Calculated properties

compound, space group, case, experiment, theory, remark, result
ordered SnSe0.25S0.25Te0.5, "P2/m, #10", -, -, PBE, -, frequency of the lowest Γ-point optical mode (negative values denote imaginary frequencies) -64.45 cm⁻¹
Ta2HfN3, "P-3m1, #164", -, -, LDA, -, DOS within ~0.2 eV of EF 0.366 states/eV per atom
Ru3Fe3S8, R-3m, -, -, r2SCAN+rVV10, -, DOS within ~0.4 eV of EF 0.785 states/eV per atom; spin polarization P close to the Fermi level 5.88 %; largest atomic spin magnetic moment 2.596 μB
Ti3NiCu2S8, "R-3m, #166", -, -, LDA, -, DOS within ~0.4 eV of EF 0.482 states/eV per atom; largest atomic spin magnetic moment 0.000 μB
PtSr2SO6, "C2/m, #12", -, -, PBEsol, -, "frequency of the lowest Γ-point optical mode (negative values denote imaginary frequencies) 105.9 cm⁻¹; orientationally averaged electronic relative permittivity εr,∞ 3.914; orientationally averaged refractive index in the long-wavelength limit 1.978"
β-Ge3N4, "P6_3/m, #176", "+2.4% (0001) biaxial strain, out-of-plane dimension fixed", -, HSE06@PBE, -, calculated band-gap energy 2.75 eV
Sc2Ge2Te5, "P-3m1, #164", P-3m1 atomic arrangement with 43% mixed pairs, -, rev-vdW-DF2, -, E_f -0.69 eV per atom
ordered GaSb0.5As0.5, "P-4m2, #115", -, "GaSb0.5As0.5 (alloy, F-43m): band gap = 0.81 eV", HSE06@PBE, -, calculated smallest direct gap 0.891 eV
Ge4Si5C5, Cm, -1.2% uniaxial strain along [100], -, r²SCAN, -, calculated band-gap energy 0.00 eV
ordered SrHf0.5Ti0.5O3, "Amm2, #38", biaxially strained by -3% in the (001) plane, -, revPBE, doubtful, harmonic mean of the directional hole effective masses 1.389 m_e
AlSc2N3, "R3, #146", -, -, r²SCAN, -, E_f -1.79 eV per atom
CdI2-type PdTe2, -, at 3 gigapascals, "PdTe2 (P-3m1) at ambient pressure: volume = 23.90 Å³/atom (113 K, diffraction)", PET-MAD-S 1.6 (machine-learned potential), -, cell volume per atom 23.9 Å³/atom
MnTiBa2Sb4, "I-4m2, #119", -, -, PBEsol, doubtful, cell volume per atom 29.5 Å³/atom
Dy2Fe11Co6B3, R-3m, -, -, PBE, -, E_f -0.10 eV per atom
ordered CuBr0.75Cl0.25, "Pm-3m, #221", -, -, HSE06, "doubtful: the step to a band edge, which was taken from another method's bands, may not hold here", calculated band-gap energy 1.82 eV
ordered Cd0.25Hg0.75S, "P3m1, #156", -, -, Stillinger-Weber (force field), -, cell volume per atom 25.1 Å³/atom